Calculated properties

As1 Ga3 P1 Sb1 (Imm2) | r2SCAN+rVV10 (remark: doubtful: it includes the strain energy of another functional's geometry) | E_form: -0.3 eV/atom
diamond (C) | DFT-PBEsol | compression modulus: 451 GPa [experiment: bulk modulus 443 GPa (diamond)]
vysotskite (PdS) (P42/m) | DFT-r2SCAN | atomic volume: 17 A^3/atom [experiment: volume 17.08 Å³/atom (diffraction)]
Ge1 Ni3 Pt1 Si3 (Pm), +2% biaxial strain parallel to (001) | DFT-PBEsol | theoretical E_gap: 0.0 eV
Cu1 Pt1 (P4/mmm) | DFT-r2SCAN | theoretical E_gap: 0.0 eV
Hf1 O5 W1 (I4mm) | PET-OMAD-S (machine-learned potential) | atomic volume: 19 A^3/atom
Al1 Ga2 In1 O6 (R3), ε_[1-100] = -1.5%, uniaxial | HSE06@PBE | theoretical minimum direct band gap: 4.826 eV
Fe1 Ir1 P1 (Amm2) | RPBE (remark: doubtful: it includes the strain energy of another functional's geometry) | E_form: -0.3 eV/atom
Pt3 Si2 Zn3 (Pmmm), 8 GPa | DFT-PBE | theoretical E_gap: 0.0 eV
Al2 Ba1 Hf1 O6 (P4/mmm), 1.5 GPa | DFT-r2SCAN | theoretical minimum direct band gap: 2.993 eV
Fe1 Sb1 V1 (F-43m) | PBE+U (remark: without LO-TO splitting) | highest phonon wavenumber at q = 0 (without LO–TO splitting): 269 cm-1
Ti2Nb3VN6 (Cm) | DFT-PBE | DOS within ~0.4 eV of E_F: 0.469 states/eV per atom | near-E_F spin polarization: 0.98 % | largest on-site spin moment: 0.299 Bohr magnetons